DFT results

Calculations on PdPtMg2 [No. 123] with HSE06 yield a c13 of 93.47 GPa, a c33 of 147.6 GPa, a c44 of 73.14 GPa, a ν_VRH of 0.287, a polycrystalline longitudinal sound velocity of 4.539 km s⁻¹ and a S-wave velocity of the polycrystalline material of 2.480 km s⁻¹.
With HSE06, we obtain for CaSrO2 [No. 123] (remark: without LO-TO splitting) a maximum zone-center phonon frequency (no LO-TO splitting) of 386 cm^-1.
With WC, we obtain for SrCu3O4 [Cmmm] a net spin moment of 0.00 μB/atom.
With SevenNet-0 (machine-learned potential), we obtain for GaHg2AgO4 [No. 121] a volume of 16.3 Å^3/atom.
Calculations on CoFe2Au6Zr3 [No. 12] with LDA yield a density of states within about 0.4 eV of the Fermi energy of 0.717 states/eV per atom.
Calculations on dimolybdenum nitride (Mo2N) [No. 194] with r²SCAN-L yield a volume of 12.1 Å^3/atom. When Mo2N (I41/amd) is measured, the volume is 11.76 Å³/atom (diffraction).
Calculations on AgCu2Y3 [No. 123] (at the lattice parameters of Y3Au2Ag) with r²SCAN+D3(BJ)+SOC yield a density of states within about 0.2 eV of the Fermi energy of 0.577 states/eV per atom.
With HSE06, we obtain for In4SSe [No. 12] (+2% equibiaxial strain in (001)) a lowest zone-center optical phonon frequency (negative if imaginary) of 37.71 cm^-1.
With r²SCAN+D3(BJ), we obtain for CdMgSeS [No. 1] (remark: doubtful: it includes the strain energy of another functional's geometry) a formation energy from the elements of -1.14 eV/atom.
Calculations on Pd2InAu [No. 123] with N12 yield a density of states within about 0.2 eV of the Fermi energy of 0.299 states/eV per atom, a c11 of 149.6 GPa, a c12 of 151.9 GPa, a c13 of 133.1 GPa, a c33 of 193.9 GPa and a c44 of 65.25 GPa.
Calculations on TaTi2Sb [No. 123] with PBEsol yield a volume of 17.5 Å^3/atom.
With HSE06, we obtain for ZrSi3Ge4 [No. 160] a volume of 23.1 Å^3/atom.